HSE06 gives rhodium vanadate (No. 113) a computed Eg of 1.35 eV. r2SCAN predicts that Sc₄TlPbB₆ (No. 156) has a cell volume per atom of 13.7 Å^3/atom. r2SCAN+rVV10 gives Hg₂In₄Sn₂SeS₁₁ (No. 12) a cell volume per atom of 24.0 Å^3/atom. r2SCAN+rVV10 predicts that Cs4Li3MgSbTe3 (C2/m) has a formation enthalpy of -1.12 eV atom⁻¹. HSE06, as a correction to r2SCAN+rVV10 gives Cd₂SiTe₄(0 0 1) (No. 82) a HSE06 ionisation potential (IP) for the lowest-energy facet of 5.27 eV and an electron affinity χ calculated with HSE06 of 3.37 eV. G0W0 with spin-orbit coupling predicts that pyrite-type CdS₂ has a computed Eg of 2.43 eV. r2SCAN gives B₄AsP₃ (No. 31) a formation enthalpy of -0.37 eV atom⁻¹. r2SCAN predicts that MgV₁₀Cu₇(0 0 1) (No. 38) has a surface energy γ of 1.39 J m-2. r2SCAN predicts that Hᵢ in Ni₉Ir₂Zn (No. 164) has a single-atom hydrogen binding energy in the host of -0.17 eV, a V(host + one H atom) − V(host) of 1.5 Å³, a change in total magnetization of the cell upon insertion of one H atom of -1.04 Bohr magnetons and a drop in the cell's total magnetization with one H atom added of 1.04 Bohr magnetons. r2SCAN+rVV10 predicts that Rh₃PdIn₄(2 1 1) (No. 229) has a surface energy γ of 1.48 J m-2. r2SCAN+U predicts that ilmenite cadmium titanate has a formation enthalpy of -2.56 eV atom⁻¹. When it is measured, the formation enthalpy is -1231 kJ/mol (298 K, Barin's thermochemical tables). r2SCAN gives Y₆Pd₁₆Al₇ (No. 225) a G of 49 GPa and a Young's modulus E of 130 GPa. a search for surface states (r2SCAN) predicts that yttrium oxyorthogermanate (No. 15) (face: (1 0 -1)) has a computed combined extension of occupied and unoccupied surface states into the gap of 0.30 eV, a computed extension of filled surface states into the gap from the valence band edge of 0.28 eV and a computed intrusion of empty surface bands into the bulk gap of 0.02 eV. r2SCAN+rVV10 predicts that K2Ta3Ru8In2Sn5 (P-4m2) has a magnetization M of 0.00 μB per atom. r2SCAN gives Ba₄Fe₂Hf₂O₁₁ (No. 123) a ρ of 7.18 g/cm3 and an energy of cohesion of 6.23 eV atom⁻¹. r2SCAN gives Eu3ClF6 (P63/m) a B0 of 66 GPa.